Simulation summary

Formula, Space group, System, Method, Remark, Result, observed
CrSnO4 (100) surface, "Cmmm, #65", film thickness 6.5 Å, PET-OMat-S (machine-learned potential), -, surface energy γ 0.84 J m⁻², -
WMoSe4, "P-6m2, #187", "Fe substituting for Mo, 1-in-4 doping, with -1.6% equibiaxial strain parallel to (0001)", PBE+D3(BJ), -, unit cell dimension a 3.227 angstrom; c lattice constant 12.79 angstrom; average bond length at the dopant site (6 nearest neighbors) 2.446 angstrom; atomic volume change ΔΩ/Ω0 -0.324 %, -
YAl2Ge2, "P-3m1, #164", -, DFT-PBEsol, -, electronic DOS in a window of about ±0.4 eV centered on the Fermi energy 0.309 states/eV per atom, -
YScAl2O6, R32, -, AM05, -, formation enthalpy -3.38 eV atom⁻¹, -
1T-PtSe2, P-3m1, -, DFT-PBE, doubtful: it includes the strain energy of another functional's geometry, formation enthalpy -0.36 eV atom⁻¹, -
Ti2NbN3 (001) surface, "I4/mmm, #139", film thickness 19.4 Å, DFT-PBEsol, -, work function 3.22 eV, -
tetragonal tungsten disilicide (110) surface, "I4/mmm, #139", film thickness 20.4 Å, DFT-PBEsol, -, surface energy γ 2.55 J m⁻², -
rutile-type ZrO2, P42/mnm, "(100) surface, 9.7 Å film", DFT-PBEsol, -, electron affinity 3.61 eV, ZrO2 (phase not stated): electron affinity 2.5 eV
rocksalt calcium selenide (001) surface, "Fm-3m, #225", film thickness 17.9 Å, BLYP, -, electron affinity 2.33 eV, CaSe (Fm-3m): electron affinity 2.32 eV (temperature dependence of conductivity and thermionic emission)
Hg2Sb2Te5, "P-3m1, #164", "neutral F at an interstitial site, supercell size: 36 atoms", PBE+D3(BJ), -, maximum host-atom displacement 0.785 angstrom, -
hcp thallium metal, -, "neutral O at an interstitial site, in-plane strain: -1% biaxial, plane: (0001), cell size: 36 atoms, μi = μi(pure element)", DFT (r2SCAN), -, E_f -1.13 eV, -
HfZrTiN3, "P3m1, #156", "F substituting for N (next to 3 Hf and 3 Zr), 1/12 substitution", SevenNet-0 (machine-learned potential), -, substitution energy 0.35 eV, -
niobium subcarbide, "P-3m1, #164", -, DFT-PBEsol, -, unit cell dimension a 3.108 angstrom; c lattice constant 4.944 angstrom; ρ_calc 7.941 g/cc; mean nearest-neighbor separation 2.179 angstrom; closest atom–atom distance 2.179 angstrom, "a = 3.122, c = 4.964 Å (Mo2C type), density 7.85 g/cm³ (Mo2C type, x-ray)"
WSiGe (010) surface, "Pmmn, #59", film thickness 12.0 Å, DFT-PBE, doubtful: it includes the strain energy of another functional's geometry, surface energy γ 1.87 J m⁻², -
In4PAs2Sb, Cmmm, "neutral Sb vacancy, 32-atom cell", DFT-PBEsol, -, mean outward relaxation of the nearest neighbours around the defect 0.027 angstrom; maximum host-atom displacement 0.115 angstrom, -
orthorhombic NiGe, Pnma, "(100) surface, 8.1 Å film", DFT (r2SCAN), doubtful: it includes the strain energy of another functional's geometry, surface energy γ 1.96 J m⁻², -
2H-MoSe2, P63/mmc, "Sb substituting for Mo, under +3% of biaxial strain in the (0001) plane, 1 in 8", B3LYP, "doubtful: the step to a band edge, which was taken from another method's bands, may not hold here", computed ε(lowest unoccupied) − ε(highest occupied) 0.000 eV, -
HfZr3O8, "P1, #1", -, revPBE, doubtful: it includes the strain energy of another functional's geometry, enthalpy of mixing ΔH_mix from the P21/c end members HfO2 and ZrO2 0.386 meV/atom, -
TaNb3O8, "Cmmm, #65", -, DFT-PBE, -, electronic DOS in a window of about ±0.4 eV centered on the Fermi energy 0.467 states/eV per atom, -
InAlPSb, R3m, "Ge substituting for P, 1 in 7", TPSS, doubtful: it includes the strain energy of another functional's geometry, substitution energy 1.34 eV, -
CdAl2, "Immm, #71", -, RPBE, doubtful: it relaxed to a cell whose proportions differ from the given one's by over 8%, electronic DOS in a window of about ±0.2 eV centered on the Fermi energy 0.404 states/eV per atom; ⟨vF⟩ 11.92 10⁵ m/s; modulus of rigidity (Hill average) 15.28 GPa; modulus of elasticity (Hill average) 41.95 GPa; Poisson's ratio νH in the Hill approximation 0.373; polycrystalline longitudinal sound velocity 4.012 km s⁻¹, -
Fe12SnPbBi2, "P-6m2, #187", -, DFT-PBEsol, -, ρ_calc 10.26 g/cc; mean nearest-neighbor separation 2.513 angstrom; unit cell dimension a 5.581 angstrom; c lattice constant 8.489 angstrom; avg. distance from Sn to its 12 NNs 2.788 angstrom; avg. distance from Pb to its 12 NNs 2.805 angstrom, -
Ta5Ge3, "Fmmm, #69", -, DFT-PBEsol, -, electronic DOS in a window of about ±0.4 eV centered on the Fermi energy 0.380 states/eV per atom, -
Y2Tl5In, "I4/mmm, #139", "neutral In vacancy, relative to the pure elements, supercell of 32 atoms", DFT-PBE, -, E_f 0.72 eV, -